First-principles data

Crystal & Space group & System & Functional & Remark & Result & expt. \\
\hline
InSc$_{2}$N$_{3}$ & P$\bar{3}$m1, no. 164 & (0001) in-plane biaxial strain of -0.8% & mBJ & - & computed direct band gap 2.893 eV & - \\
Zr$_{2}$AlC MAX phase & - & uniaxially strained by +0.5% along [0001] & DFT (r2SCAN) & - & volume per atom 17.4 Å3/atom & - \\
GaTe & - & two-dimensional crystal, in-plane ε$_{xx}$ = ε$_{yy}$ = +0.75% & DFT-PBEsol & - & strain-induced change in total energy 0.738 meV per atom; average in-plane stress σ$_{2D}$ (+ tensile, − compressive) 0.553 N/m & - \\
TaWO4 & Cmmm & - & DFT-PBE & doubtful: it includes the strain energy of another functional's geometry & heat of formation -2.23 eV atom⁻¹ & - \\
ordered Bi$_{2}$S$_{1.5}$Te$_{1.5}$ & - & two-dimensional crystal, in-plane ε$_{xx}$ = ε$_{yy}$ = +1.6% & GLLB-SC & - & electron band mass 0.16 m_e & - \\
Li$_{2}$ZrTeO$_{6}$ & R3, no. 146 & - & DFT-PBEsol & - & heat of formation -2.14 eV atom⁻¹ & - \\
ordered Si$_{0.125}$Ge$_{0.875}$ & Pmm2, no. 25 & - & MACE-MPA-0 (machine-learned potential) & - & heat of formation 0.00 eV atom⁻¹ & - \\
ordered Ba$_{0.5}$Sr$_{0.5}$Hf$_{0.5}$Zr$_{0.5}$O$_{3}$ & F$\bar{4}$3m, no. 216 & - & DFT-PBEsol & - & heat of formation -3.41 eV atom⁻¹ & - \\
BiTe & P63/mmc & started as wurtzite & PBE+D3(BJ) & - & volume per atom 40.4 Å3/atom & BiTe (P-3m1): volume = 33.94 Å³/atom (diffraction) \\
AuBiF$_{4}$ & Cmmm, no. 65 & - & revTPSS & doubtful: it includes the strain energy of another functional's geometry & heat of formation -1.49 eV atom⁻¹ & - \\
RhAg$_{3}$Sn$_{4}$ & P2/m, no. 10 & - & DFT-PBE & - & electronic density of states near the Fermi level (within about 0.2 eV) 0.424 states/eV per atom & - \\
pyrite-type RuTe$_{2}$ & - & at 6 GPa & DFT (r2SCAN) & - & unit-cell parameter a 6.347 Å; D$_{calc}$ 9.257 g/cm³; mean nearest-neighbour distance 2.627 Å; average Te-site bond length (4 nearest neighbors) 2.669 Å & RuTe2 (C2 (pyrite type), Pa-3) at ambient pressure: a = 6.37 Å (diffraction); RuTe2 (pyrite, Pa-3) at ambient pressure: density = 9.066 g/cm³ \\